Calculated properties

- zinc-blende HgSe (F-43m), +2.4% biaxial strain in the (001) plane: PBEsol+D3 ΔE vs. the undeformed cell 2.780 meV per atom, half-trace of the in-plane stress tensor (compression negative) 0.685 GPa
- cubic CeB6 (Pm-3m): DFT-PBEsol E_f -0.50 eV/atom; vs observed: formation enthalpy = -351.46 kJ/mol (298 K)
- orthorhombic SnTiBa2O6 (Pmm2), +2.4% biaxial strain in the (100) plane: MACE-MPA-0 (machine-learned potential) average volume per atom 14.5 Å3/atom
- Ba2AlTaO6 (Fm-3m): SevenNet-l3i5 (machine-learned potential) average volume per atom 13.1 Å3/atom
- rutile MoO2 (P42/mnm): LAK average volume per atom 11.8 Å3/atom; vs observed: volume = 11.02 Å³/atom (diffraction)
- Y2InN3 (I4/mmm): DFT-PBE directionally averaged hole effective mass (harmonic mean) 0.370 m_e
- orthorhombic NiBaSTe (Pmm2): DFT-PBEsol (remark: doubtful) lattice parameter along the a axis 4.543 angstrom
- SnSeTe, freestanding sheet: DFT-HSE06 (remark: doubtful: this k-mesh is coarse for a metal) work function Φ 5.56 eV